Task: estimate the HSE06 result for TiNiBa₂O₆ [No. 166].
Answer: calculated band gap 3.26 eV

Task: estimate the perturbation theory (r2SCAN) result for RhCoLi₂S₄ [No. 10] (temperature: 300, bands: hse06, carriers: holes, doping: 19).
Answer: electronic permittivity, as AMSET was given it 11.7

Task: estimate the HSE06 result for thorite (thorium(IV) silicate).
Answer: calculated band gap 6.92 eV

Q: What does r2SCAN+rVV10 give for Ba2Ge [Pnma]?
A: The net magnetic moment is 0.00 μB/atom.

Q: What does DD-r2SCANH with spin-orbit coupling give for Cu₂CsBr₃ [No. 63]?
A: The calculated band gap is 4.28 eV.
Experiment gives it an optical gap of 3.89 eV (powder, photoluminescence excitation peak at room temperature).

Q: What does a calculation of effective masses (r2SCAN on HSE06's structure, without spin-orbit coupling) give for ScMg₄PS₄ [No. 65]?
A: The mean mass of the heavier carrier in r2SCAN is 0.29 mₑ.

Q: What does PBEsol with the coupling to phonons give for Ga₂NaGe₂ [No. 139]?
A: The Sommerfeld coefficient γ is 5.80 mJ/(mol K²).

Task: estimate the HSE06 result for ZnPtUO6 [P312].
Answer: calculated least direct gap 2.84 eV, density 9.46 g/cm³ and energy above competing phases 87 meV/atom

Q: What does PBEsol give for Au₂Nb₃ [No. 139]?
A: The phonon-limited resistivity at 300 K along the best direction is 22.28 μΩ cm, the ratio of the highest to the lowest resistivity by direction is 1.50, the phonon-limited resistivity at 77 K by Ziman's formula is 3.82 μΩ cm, the rise of the phonon-limited resistivity with temperature at 300 K is 0.36 % per K, the Drude lifetime of the electrons at 300 K is 10.0 fs and the plasma energy in PBEsol is 4.42 eV.

Q: What does r2SCAN give for LiScO₂ (lithium scandium oxide) [No. 141]?
A: The formation energy is -3.26 eV/atom.

Q: What does r2SCAN give for LuBa₂RbS₄ [No. 65]?
A: The electronic permittivity is 4.51.

Task: estimate the HSE06 result for NbCsB₂O₆ [No. 8].
Answer: calculated band gap 4.82 eV

Q: What does r2SCAN+D4 give for Cd₂SeCl₂ [No. 164]?
A: The net magnetic moment is 0.00 μB/atom.

Task: estimate the r2SCAN+rVV10 result for Bi₃TeI [No. 160].
Answer: density 7.82 g/cm³, energy above competing phases 20 meV/atom and cohesive energy 2.55 eV/atom

Q: What does r2SCAN give for Pb₂CaS₃ [No. 164]?
A: The density is 5.95 g/cm³, the energy above competing phases is 18 meV/atom and the cohesive energy is 4.01 eV/atom.

Q: What does r2SCAN+rVV10 give for Bi₂GeTe₄ [No. 164]?
A: The volume is 34.5 Å³/atom.
Experimentally, Bi2GeTe4 (R-3m) has a volume of 29.61 Å³/atom (diffraction).

Q: What does r2SCAN give for Au₂Mg [No. 139]?
A: The volume is 17.6 Å³/atom.

Task: estimate the DD-r2SCANH with spin-orbit coupling result for Tl2WO3(TeO3) [R3m].
Answer: calculated band gap 3.76 eV

Q: What does a learned potential, on slabs that it relaxed and DFT didn't give for Al₇Ni₃CoLi₃ [No. 160]?
A: The mean surface energy of the equilibrium shape, from slabs that a learned potential relaxed and DFT didn't is 1.66 J/m², the share of the equilibrium shape on its main form of face, from slabs that a learned potential relaxed and DFT didn't is 26 %, the flatness of the equilibrium shape, from slabs that a learned potential relaxed and DFT didn't is 1.04, the elongation of the equilibrium shape, from slabs that a learned potential relaxed and DFT didn't is 1 and the sphericity of the equilibrium shape, from slabs that a learned potential relaxed and DFT didn't is 0.96.

Task: estimate the G0W0 with spin-orbit coupling result for trigonal bismuth orthophosphate.
Answer: calculated band gap 5.88 eV
As measured, BiPO4 (P21/c) has a band gap of 4.49 eV (powder, diffuse reflectance).

Task: estimate the r2SCAN result for MgF₂ (magnesium difluoride) [No. 141].
Answer: static dielectric constant 4.4
As measured, MgF2 (P42/mnm) has a static permittivity of 5.1.

Task: estimate the a learned potential, which relaxed it where DFT didn't result for SrCsN₃Cl₂ [No. 6].
Answer: volume, as a learned potential alone relaxes it 28.26 Å³ per atom, formation energy, as a learned potential alone relaxes it -1.245 eV per atom and energy above rivals, as a learned potential alone relaxes it 146 meV per atom

Task: estimate the HSE06 result for Nb₂Sn₃ZnBa₆O₁₈ [No. 139] (carriers: holes) (remark: or more).
Answer: hole mass in HSE06, in the heaviest direction 50 mₑ

Task: estimate the HSE06 result for Rb₂Br₃ClF₂ [No. 99].
Answer: calculated band gap 2.92 eV

Task: estimate the a calculation of effective masses (r2SCAN on HSE06+D3's structure, without spin-orbit coupling) result for TlSbI₄ [No. 4].
Answer: distance from the holes' edge to the other spin's 0.00 eV

Task: estimate the r2SCAN+rVV10 result for CdLi₄O₃ [No. 119].
Answer: formation energy -1.80 eV/atom

Task: estimate the r2SCAN result for Cu₈BaAs₄ [No. 87].
Answer: volume 16.5 Å³/atom
When Cu8BaAs4 (I4/m) is measured, the volume is 16.69 Å³/atom (diffraction).

Q: What does optB86b-vdW give for AgK₃Br₄ [No. 221]?
A: The net magnetic moment is 0.00 μB/atom.

Q: What does r2SCAN, from the optical spectrum give for RuBr2F [Immm]?
A: The plasma energy of the free electrons is 1.76 eV.

Q: What does r2SCAN, averaged at 300 K give for LiAsTe₂ [No. 9]?
A: The mean hole mass is 0.73 mₑ.

Task: estimate the r2SCAN result for Hf2FeH2 [I4/mmm].
Answer: spin polarisation of the current, negative for the minority spin 0.0 %, lowest plasma frequency of any direction 1.84 eV, highest plasma frequency of any direction 4.31 eV, resistivity times mean free path 16.4 10⁻¹⁶ Ω m², resistivity times mean free path, along the best axis 12.3 10⁻¹⁶ Ω m² and resistivity times mean free path, along the worst axis 50.4 10⁻¹⁶ Ω m²

Q: What does r2SCAN give for GaAcO₃ [No. 167]?
A: The density is 9.30 g/cm³, the energy above competing phases is -46 meV/atom and the cohesive energy is 5.94 eV/atom.